{"formula": "BaRu₂P₂", "sg": "No. 139", "xc": "r2SCAN+rVV10", "mean atomic volume [Å³/atom]": 19.6}
{"formula": "Ir₂VGa", "sg": "No. 139", "xc": "r2SCAN", "density [g cm⁻³]": 15.17, "energy relative to competing phases [meV atom⁻¹]": 11, "cohesive energy (E_coh) [eV/atom]": 5.99, "N(EF) [per eV per atom]": 0.64}
{"formula": "Fe8N7", "sg": "P-42m", "xc": "r2SCAN", "formation energy [eV/atom]": -0.03}
{"formula": "magnesium tetraborate (MgB₄O₇)", "sg": "No. 31", "xc": "r2SCAN", "density [g cm⁻³]": 3.07, "energy relative to competing phases [meV atom⁻¹]": 83, "cohesive energy (E_coh) [eV/atom]": 6.47}
{"formula": "elpasolite Rb₂NaVF₆", "xc": "r2SCAN+U", "formation energy [eV/atom]": -3.20}
{"formula": "Mn₃FeIr₆", "sg": "No. 139", "xc": "r2SCAN", "formation energy [eV/atom]": -0.29}
{"formula": "Ti2NiSi6", "sg": "C222", "case": "no spin", "xc": "PBE", "calculated E_gap [eV]": 0.00}
{"formula": "cesium tetraiodocadmate (Cs₂CdI₄)", "sg": "No. 125", "xc": "r2SCAN+rVV10", "mean atomic volume [Å³/atom]": 45.6, "experimental value": "Cs2CdI4 (P21/m): volume 48.51 Å³/atom (diffraction)"}
{"formula": "Li4Ni3Mn3O10", "sg": "P-1", "xc": "r2SCAN+rVV10", "maximum local magnetic moment [Bohr magnetons]": 3.22, "μ0M [T]": 0.47, "magnetic energy difference ΔE = E_other − EFM (lowest-energy other order) [meV per magnetic atom]": -63}
{"formula": "Li₃CuO₂", "sg": "No. 72", "xc": "HSE06 with spin-orbit coupling", "HSE06+SOC band gap [eV]": 3.11, "VB-edge spin splitting Δv from HSE06 [meV]": 0.000, "HSE06 valence-band-edge Rashba constant [eV Å]": 0.00, "spin splitting at the bottom of the conduction band with the HSE06 hybrid functional [meV]": 0.000, "HSE06 Rashba coefficient αR at the CBM [eV Å]": 0.00, "HSE06 VBM valley splitting [meV]": 0.000}
{"formula": "LiZnAs", "sg": "P63mc", "xc": "r2SCAN", "net magnetization [μ_B/atom]": 0.00}
{"formula": "defect pyrochlore sodium antimonate", "case": "metal: Na", "xc": "r2SCAN", "onset voltage of reduction relative to sodium [V]": 1.64, "specific capacity for the first step of reduction by sodium [mAh/g]": 124, "oxidation potential vs. Na metal [V]": 3.81, "theoretical Na capacity of the first oxidation plateau [mAh/g]": 111}
{"formula": "Na₂CaMnCl₆", "sg": "No. 148", "xc": "r2SCAN+U", "remark": "the magnetic order is undecided", "maximum local magnetic moment [Bohr magnetons]": 4.52, "μ0M [T]": 0.23, "magnetic energy difference ΔE = E_other − EFM (lowest-energy other order) [meV per magnetic atom]": 0.0}
{"formula": "KZnN", "sg": "No. 139", "xc": "r2SCAN", "mean atomic volume [Å³/atom]": 22.4}
{"formula": "Ca₂MoCl₆", "sg": "No. 25", "xc": "r2SCAN+rVV10", "mean atomic volume [Å³/atom]": 25.0}
{"formula": "SiHF3", "sg": "P21/c", "xc": "r2SCAN+D4", "formation energy [eV/atom]": -2.55}